Computed values

Experimentally, Si (Fd-3m) has a highest zone-centre phonon of 521 cm⁻¹ (at room temperature, by Raman spectroscopy). With r²SCAN, we obtain for open-framework Si (Si24) (Cmcm, no. 63) (remark: without LO-TO splitting) a highest zone-center phonon of 536 cm-1. With GGA-PBEsol, we obtain for LiYAuTl (F-43m, no. 216) (remark: without LO-TO splitting) a highest zone-center phonon of 305 cm-1. Experiment gives unstrained GeTe (rhombohedral, R3m) a highest zone-centre phonon of 123 cm⁻¹ (A1 mode, Raman). With HSE, we obtain for alpha-GeTe (R3m, no. 160) ([0001], [1-100] shear strain component = +1.5%) (remark: doubtful: the differences between the cells may be largely numerical noise or rounding; without LO-TO splitting) a highest zone-center phonon of 156 cm-1. Calculations on Ta4CoSi (I422, no. 97) (uniaxial strain ε = +0.8% along [110]) with PET-OMat-S (machine-learned potential) (remark: without LO-TO splitting) yield a highest zone-center phonon of 406 cm-1. With GGA-PBEsol, we obtain for Nb2TiNi (P4mm, no. 99) (remark: without LO-TO splitting) a highest zone-center phonon of 256 cm-1. Calculations on γ′-Ni3Al (Pm-3m, no. 221) (+1.6% (001) biaxial strain, out-of-plane dimension fixed) with HSE (remark: without LO-TO splitting) yield a highest zone-center phonon of 315 cm-1. Calculations on CsRb2At3 (P-3m1, no. 164) (+1% isotropic strain within the (0001) plane) with GGA-PBEsol (remark: without LO-TO splitting) yield a highest zone-center phonon of 79 cm-1. With HSE, we obtain for Si2CN4 (Aea2) (+1.2% uniaxial strain along [100]) (remark: without LO-TO splitting) a highest zone-center phonon of 2357 cm-1. Calculations on Pt5Au (P4/mmm, no. 123) (under 10 GPa pressure) with PET-OMAD-S (machine-learned potential) (remark: without LO-TO splitting) yield a highest zone-center phonon of 209 cm-1. With HSE, we obtain for ZrTaZn4 (F-43m, no. 216) (remark: without LO-TO splitting) a highest zone-center phonon of 300 cm-1. Calculations on Cd2Hg2ZnTe5 (R3m) with r²SCAN (remark: without LO-TO splitting) yield a highest zone-center phonon of 180 cm-1. Experiment gives BaMoO4 (I41/a) a highest zone-centre phonon of 892 cm⁻¹ (spontaneous Raman). With PET-OMAD-S (machine-learned potential), we obtain for BaMoO4 (P21/m, no. 11) (remark: without LO-TO splitting) a highest zone-center phonon of 893 cm-1.